Simulation summary

## C2 Hf2 N2 Sc1 Zr1 (R3̄m, No. 166)
r2SCAN meta-GGA results
calculated band gap: 0.00 eV

## Cs2Hf7O15 (C2/m)
HSE06 hybrid DFT results
calculated band gap: 4.69 eV

## Li13 N7 Zn4 (R3̄m, No. 166)
HSE06 hybrid DFT results
calculated band gap: 1.41 eV

## Bi2 Cs1 O12 Rb2 Ta3 (R3̄m, No. 166)
r2SCAN meta-GGA results
calculated band gap: 3.53 eV

## Br7 F9 Pt4 (Pm, No. 6)
HSE06 hybrid DFT results
calculated band gap: 1.66 eV

## yttrium metaborate (Ibam, No. 72)
r2SCAN meta-GGA results
calculated band gap: 5.64 eV

## Li2 Mg2 S4 Si1 Te1 (Imm2, No. 44)
r2SCAN meta-GGA results
calculated band gap: 2.15 eV

## In3 K1 Te5 (P2₁3, No. 198)
HSE06 hybrid DFT results
calculated band gap: 1.55 eV

## Cl6 Pm1 Tl3 (P2₁/c, No. 14)
HSE06 hybrid DFT results
remark: 4f levels left out
calculated band gap: 4.71 eV

## As4 In1 Th5 (Cmcm, No. 63)
r2SCAN meta-GGA results
calculated band gap: 0.00 eV

## KNaSb2F10 (P1)
HSE06 hybrid DFT results
calculated band gap: 4.19 eV

## Mg3Ga4Al2Te12 (C2)
HSE06 hybrid DFT results
calculated band gap: 2.43 eV

## Bi1 Cu1 O2 (P2₁/m, No. 11)
HSE06 hybrid DFT results
calculated band gap: 1.81 eV

## β-germanium nitride (P6₃/m, No. 176)
HSE06 hybrid DFT results
calculated band gap: 3.74 eV

## N3 Sc2 Sn2 Ta2 (P3̄m1, No. 164)
r2SCAN meta-GGA results
calculated band gap: 0.00 eV

## O3 Pt1 Sr1 (R3̄, No. 148)
HSE06 hybrid DFT results
calculated band gap: 3.07 eV

## Ir1 Os1 P7 Si1 (Pc, No. 7)
r2SCAN meta-GGA results
calculated band gap: 1.04 eV

## Li2 S4 Sn1 Zn1 (Pc, No. 7)
r2SCAN meta-GGA results
calculated band gap: 2.73 eV
measured: band gap = 2.87 eV (powder, diffuse reflectance)

## Li1 Se2 Tb1 (R3̄m, No. 166)
DD-r2SCANH results
remark: 4f levels left out
calculated band gap: 2.77 eV

## Cu1 In1 Mg2 Te4 (I4̄, No. 82)
HSE06 hybrid DFT results
calculated band gap: 1.88 eV

## yttrium iodide (R3̄, No. 148)
r2SCAN+rVV10 results
calculated band gap: 3.09 eV

## Ca3 S4 Yb1 (Pmmm, No. 47)
r2SCAN meta-GGA results
calculated band gap: 0.00 eV

## Heusler Ru₂NbAl
HSE06 hybrid DFT results
calculated band gap: 0.19 eV

## PdSnS (Pca21)
HSE06 hybrid DFT results
calculated band gap: 0.39 eV

## C3 Hf1 N1 Ta1 Ti2 (R3m, No. 160)
r2SCAN meta-GGA results
calculated band gap: 0.00 eV

## Ga19 K13 S32 (P1, No. 1)
HSE06 hybrid DFT results
calculated band gap: 3.37 eV

## As4 Cd1 Li2 O12 (R3̄, No. 148)
r2SCAN+rVV10 results
calculated band gap: 3.82 eV

## Be1 Mo1 N2 (P6₃mc, No. 186)
HSE06 hybrid DFT results
calculated band gap: 1.68 eV

## tin (P6/mmm, No. 191)
r2SCAN+rVV10 results
calculated band gap: 0.00 eV
measured: Sn (α): band gap = 0.0 eV (0 K, direct)

## La1 S4 Sc2 (Cmcm, No. 63)
r2SCAN meta-GGA results
calculated band gap: 0.00 eV

## In13Ge2B2As15S64 (P1)
HSE06 hybrid DFT results
calculated band gap: 2.29 eV

## Cd7 Mg13 Se35 Sn1 Zn14 (P1, No. 1)
HSE06 hybrid DFT results
calculated band gap: 1.36 eV